Calculated properties

Compound  Space group  Case  experimental value  Theory  Remark  Result
Ga2TeS  P-3m1  -  -  r²SCAN+D3(BJ)  -  calculated electronic band gap 1.13 eV
CaBa2S3  P-3m1  -  -  DD-RSH-CAM  -  calculated largest energy gap near the Fermi level 3.716 eV; calculated electronic gap between occupied and empty levels 3.716 eV
CuAu-type copper indium sulfide  -  Ti_In center, 1 in 8  undoped CuInS2 (I-42d): band gap = 1.5 eV (optical absorption and thermoreflectance)  HSE06  doubtful  calculated largest energy gap near the Fermi level 1.352 eV
C3NH5Br  P-1  -  volume = 10.66 Å³/atom (100 K, diffraction)  LDA  -  volume 9.9 Å^3/atom
KBS2 (potassium metathioborate)  R-3c  Na_K center, 1 in 6  -  r2SCAN  -  substitution energy E_sub 0.49 eV
SrSn2Te3  P-3m1  neutral Te-on-Sn antisite, 24-atom cell, from the pure elements  -  r2SCAN  -  formation energy 1.92 eV
Zn6Mg2S5Se3  P3m1  Hg_Zn center (site 3 of 6), 1 in 18  -  M06-SX  -  calculated largest energy gap near the Fermi level 2.708 eV; calculated electronic gap between occupied and empty levels 2.708 eV
Ba2GeO2Te2 (010) surface  P21/m  15.9 Å film  -  PBEsol  -  IP 4.84 eV
Al7InAs8  Pmm2  neutral Vac_As center (site 5 of 6), 32-atom cell  -  LMBJ  doubtful: the moment doesn't fit the electron count, so bands are partly filled on this k-mesh  cell spin magnetic moment 0.779 μ_B; maximum local spin moment 0.050 μ_B
SrCl4  P-1  (100) surface, 10.2 Å film  -  PBEsol+D3(BJ)  -  IP 7.29 eV
wurtzite-stannite HgCu2SiS4  -  -  -  HSE06  -  volume 19.5 Å^3/atom
AlAu4  I4/m  neutral H_i center, 25-atom cell  -  LDA  -  density of states N(E) averaged over approximately E_F ± 0.4 eV 0.265 states/eV per atom